Calculated properties

crystal  space group  case  experiment  theory  remark  result
NbF4  I4/mmm  +2% uniaxial strain along [100]  -  r2SCAN+rVV10  -  volume 13.1 Å³ per atom
wurtzite cadmium monosulfide  -  -1.5% [1-100] uniaxial strain, lateral dimensions fixed  -  PBEsol  -  energy relative to the unstrained cell 1.877 meV/atom; uniaxial stress, positive in tension -1.298 GPa
TePCl  P3m1  -  -  HSE06+D3  -  volume 24.6 Å³ per atom
BeInAlSe3S  P1  -  -  HSE06  -  hole mass (harmonic mean over directions) 0.533 m_e; energy of mixing from BeInAlSe4 and BeInAlS4 in the I-4 structure 3.336 meV/atom
PtCu  P4/nmm  on the lattice of PtAu  -  HSE06  -  density of states within about 0.2 eV of the Fermi level 0.393 states/eV per atom; mean Fermi velocity 8.520 10⁵ m/s
MgZn2S3  I-4m2  +1.5% shear strain between [001] and [110]  -  r2SCAN  -  calculated smallest direct gap 3.020 eV
Ga$_{2}$Al$_{3}$P$_{2}$Bi$_{3}$  R3m  -  -  PBEsol  -  elastic constant C44 23.33 GPa; Poisson's ratio (Hill average) 0.293; longitudinal speed of sound in a polycrystal 3.956 km/s; transverse speed of sound in a polycrystal 2.142 km/s; elastic Debye temperature 237.9 K
ordered YTe$_{0.5}$Se$_{0.5}$  R3m  -0.75% uniaxial strain parallel to [11-20]  -  r2SCAN+SOC  doubtful  mean Fermi velocity 2.938 10⁵ m/s
VMoS4  Amm2  -  -  r2SCAN+D3(BJ)  -  density 4.355 g/cm³; mean distance to the nearest neighbour 2.353 Å; lattice constant a 3.175 Å; lattice constant b 12.03 Å; lattice constant c 5.495 Å; mean distance from the V site to its 6 nearest neighbours 2.345 Å
CaMgSc4In6  C2/m  -  -  HSE06  -  density of states within about 0.4 eV of the Fermi level 0.519 states/eV per atom; highest zone-centre vibration of the computed cell 246.8 cm⁻¹; energy of mixing from MgSc2In3 and CaSc2In3 in the Cmmm structure 14.17 meV/atom
Au$_{4}$Cu$_{3}$  I4/mmm  -  -  PBEsol  -  lattice constant a 2.917 Å; lattice constant c 24.00 Å; density 15.91 g/cm³; mean distance to the nearest neighbour 2.588 Å
ordered InP$_{0.5}$As$_{0.5}$  R3m  +3% equibiaxial strain in (0001)  -  PET-OMat-S (machine-learned potential)  -  energy relative to the unstrained cell 16.84 meV/atom; mean in-plane stress, positive in tension 3.071 GPa
Cd$_{3}$Zn$_{4}$Se$_{7}$  R3  -  -  LDA  -  calculated smallest direct gap 0.607 eV
BaSF  C2/m  -  band gap 2.7 eV (optical reflectance)  WC  -  calculated smallest direct gap 2.434 eV
Mg2Zn3O5  I4/mmm  +1% biaxial strain in the (001) plane  -  r2SCAN  -  mean lattice thermal conductivity at 300 K 11.86 W/(m K); lattice thermal conductivity across the c axis at 300 K 12.97 W/(m K); mean lattice thermal conductivity at 300 K with a single isotope of each element 12.02 W/(m K)
RbCsI$_{2}$S$_{6}$  Pm  -  -  WC  doubtful  hole mass (harmonic mean over directions) 1.329 m_e